hexagonal WSeS (space group P63mc, #186), start: r²SCAN by GW (G0W0@r2SCAN) => computed band-gap energy 1.17 eV; vs experimental value: WSeS (P3m1): optical gap 1.84 eV (film, 1 layer, photoluminescence band centre)
tetragonal thallium gallium aluminum arsenide TlGa8Al7As16 (space group I-42m, #121) by HSE06 => net magnetization 0.00 μB/atom
orthorhombic potassium strontium oxide K2SrO2 (space group Pbcn, #60) by r2SCAN+rVV10 => mass density 3.08 g/cm3, decomposition energy ΔEd (compound minus competing phases) 103 meV per atom, E_coh 3.74 eV per atom
cubic Th2Al16Cu12TlNaO48 (space group Fm-3, #202), temperature: 1600 by PET-MAD, by classical dynamics => average coefficient of linear thermal expansion between 300 K and 1600 K from MD simulations using a universal machine-learning potential 11.0 ppm/K